Calculated properties

Task: estimate the PBE+D3 result for antifluorite Li2Te (remark: without LO-TO splitting).
Answer: highest-frequency Γ mode without LO–TO splitting 327 cm^-1

Task: estimate the SevenNet-l3i5 (machine-learned potential) result for CsRbGa6 [Cm, no. 8] (remark: without LO-TO splitting).
Answer: highest-frequency Γ mode without LO–TO splitting 193 cm^-1

Task: estimate the GFN1-xTB (tight binding) result for hexagonal-diamond Ge [P63/mmc] (+1.2% shear strain between [11-20] and [0001]) (remark: without LO-TO splitting).
Answer: highest-frequency Γ mode without LO–TO splitting 232 cm^-1
Measurements on unstrained Ge (4-layer polytype, P63/mmc) find a highest zone-centre phonon of 299 cm⁻¹ (powder, Raman).

Q: What does PET-OMat-S (machine-learned potential) give for AuCu7In4 [P-3m1, no. 164] (remark: without LO-TO splitting)?
A: The highest-frequency Γ mode without LO–TO splitting is 186 cm^-1.

Task: estimate the PET-MAD-S 1.6 (machine-learned potential) result for HgZnSSe [P3m1] (-0.8% biaxial strain in the (0001) plane) (remark: without LO-TO splitting).
Answer: highest-frequency Γ mode without LO–TO splitting 310 cm^-1

Task: estimate the PET-OMAD-S+D3(BJ) (machine-learned potential) result for Hf2Zr2SnS10 [P-3m1, no. 164] (remark: without LO-TO splitting).
Answer: highest-frequency Γ mode without LO–TO splitting 361 cm^-1

Q: What does DFT (PBE) give for AlB2-type ZrB2 [P6/mmm, no. 191] ((0001)-plane biaxial strain: -1.2%) (remark: without LO-TO splitting)?
A: The highest-frequency Γ mode without LO–TO splitting is 815 cm^-1.

Task: estimate the PET-OMAD-S (machine-learned potential) result for NaCl-type BaS (+1% axial strain in the [110] direction) (remark: without LO-TO splitting).
Answer: highest-frequency Γ mode without LO–TO splitting 145 cm^-1
When unstrained BaS (Fm-3m) is measured, the highest zone-centre phonon is 150 cm⁻¹ (infrared reflection TO mode).

Q: What does GFN1-xTB (tight binding) give for w-BN (+1.5% biaxial (0001) strain at constant perpendicular cell length) (remark: without LO-TO splitting)?
A: The highest-frequency Γ mode without LO–TO splitting is 1016 cm^-1.
As measured, unstrained BN (hexagonal, AA' stacking, P63/mmc) has a highest zone-centre phonon of 1367 cm⁻¹ (infrared spectroscopy).

Task: estimate the PBE+D3(BJ) result for LiAg2SbI6 [P4/m, no. 83] (remark: without LO-TO splitting).
Answer: highest-frequency Γ mode without LO–TO splitting 243 cm^-1

Task: estimate the PET-MAD-S 1.6 (machine-learned potential) result for MgZnF4 [Cmmm] (-0.8% uniaxial strain along [010]) (remark: without LO-TO splitting).
Answer: highest-frequency Γ mode without LO–TO splitting 527 cm^-1

Q: What does PBE+D3(BJ) give for GaAlO3 [R3m, no. 160] (remark: without LO-TO splitting)?
A: The highest-frequency Γ mode without LO–TO splitting is 721 cm^-1.

Q: What does DFT (PBEsol) give for Ga3AlN4 [P-43m] (-0.5% uniaxial strain along [111]) (remark: without LO-TO splitting)?
A: The highest-frequency Γ mode without LO–TO splitting is 696 cm^-1.

Task: estimate the PET-OMat-S (machine-learned potential) result for In2GaSb3 [Imm2, no. 44] (+3.6% axial strain in the [100] direction) (remark: without LO-TO splitting).
Answer: highest-frequency Γ mode without LO–TO splitting 190 cm^-1

Q: What does Stillinger-Weber (force field) give for Hg3Zn3SeTe5 [P3m1, no. 156] (remark: without LO-TO splitting)?
A: The highest-frequency Γ mode without LO–TO splitting is 290 cm^-1.

Q: What does rigid-ion Morse (force field) give for Zr3GeO8 [Cmmm] (remark: without LO-TO splitting)?
A: The highest-frequency Γ mode without LO–TO splitting is 961 cm^-1.

Q: What does PET-OMat-S (machine-learned potential) give for MnTi2HfO6 [R3, no. 146] (remark: without LO-TO splitting)?
A: The highest-frequency Γ mode without LO–TO splitting is 562 cm^-1.

Task: estimate the SevenNet-l3i5 (machine-learned potential) result for Pd8SiGe3 [P-6m2, no. 187] (remark: without LO-TO splitting).
Answer: highest-frequency Γ mode without LO–TO splitting 277 cm^-1

Task: estimate the PET-OMAD-S (machine-learned potential) result for TaVN2 [P-6, no. 174] (remark: without LO-TO splitting).
Answer: highest-frequency Γ mode without LO–TO splitting 717 cm^-1

Q: What does rigid-ion Morse (force field) give for MgZnO2 [R-3m, no. 166] (+1% [11-20] uniaxial strain, lateral dimensions fixed) (remark: without LO-TO splitting)?
A: The highest-frequency Γ mode without LO–TO splitting is 699 cm^-1.

Q: What does r2SCAN meta-GGA give for Sc5InN6 [P-3m1, no. 164] (remark: without LO-TO splitting)?
A: The highest-frequency Γ mode without LO–TO splitting is 662 cm^-1.

Q: What does PET-OMat-S (machine-learned potential) give for AgGeN [P63mc, no. 186] (remark: without LO-TO splitting)?
A: The highest-frequency Γ mode without LO–TO splitting is 528 cm^-1.

Task: estimate the MACE-MPA-0 (machine-learned potential) result for KBiO2 [R-3m, no. 166] (remark: without LO-TO splitting).
Answer: highest-frequency Γ mode without LO–TO splitting 360 cm^-1

Q: What does MACE-MPA-0+D3(BJ) (machine-learned potential) give for InGaS2 [P-6m2, no. 187] (using the InGaSe2 cell parameters) (remark: without LO-TO splitting)?
A: The highest-frequency Γ mode without LO–TO splitting is 293 cm^-1.

Q: What does SevenNet-l3i5 (machine-learned potential) give for Mn4Te3Se [Pm-3m, no. 221] (remark: not the ground state; without LO-TO splitting)?
A: The highest-frequency Γ mode without LO–TO splitting is 179 cm^-1.

Task: estimate the EAM (force field) result for Co4Ni3Cu [Pmmm, no. 47] (remark: without LO-TO splitting).
Answer: highest-frequency Γ mode without LO–TO splitting 314 cm^-1

Task: estimate the PET-OMat-S (machine-learned potential) result for CuO [P42/mmc, no. 131] (+1.5% biaxial (001) strain at constant perpendicular cell length) (remark: without LO-TO splitting).
Answer: highest-frequency Γ mode without LO–TO splitting 501 cm^-1
As measured, unstrained CuO (monoclinic tenorite, C2/c) has a highest zone-centre phonon of 633.5 cm⁻¹ (powder, in situ Raman).

Task: estimate the PET-MAD-S 1.6 (machine-learned potential) result for WMo2Si6 [C222, no. 21] (-1% axial strain in the [100] direction) (remark: without LO-TO splitting).
Answer: highest-frequency Γ mode without LO–TO splitting 417 cm^-1

Task: estimate the DFT (PBEsol) result for GeSiO4 [F-43m, no. 216] (remark: without LO-TO splitting).
Answer: highest-frequency Γ mode without LO–TO splitting 1144 cm^-1

Q: What does DFT (PBE) give for In3GaP4 [P-43m] (on the lattice of In3GaAs4) (remark: doubtful; without LO-TO splitting)?
A: The highest-frequency Γ mode without LO–TO splitting is 272 cm^-1.

Task: estimate the PBE+D3(BJ) result for Ga2SeS [P63mc] (+0.75% biaxial strain in the (0001) plane) (remark: without LO-TO splitting).
Answer: highest-frequency Γ mode without LO–TO splitting 330 cm^-1
When unstrained GaSe0.5S0.5 (alloy, layered hexagonal, P63/mmc) is measured, the highest zone-centre phonon is 340 cm⁻¹ (Raman spectroscopy).

Q: What does MACE-MPA-0 (machine-learned potential) give for Pb2SeTe [P4mm, no. 99] (+1% [001] uniaxial strain, lateral dimensions fixed) (remark: without LO-TO splitting)?
A: The highest-frequency Γ mode without LO–TO splitting is 101 cm^-1.